DFT results

[r²SCAN] chalcopyrite AgAlS₂: V/N = 21.2 Å^3/atom; vs experiment: volume 20.80 Å³/atom (diffraction)
[r²SCAN] Sr₃B₂S₆ (C2/c, #15): V/N = 23.4 Å^3/atom; vs experiment: volume 23.05 Å³/atom (diffraction)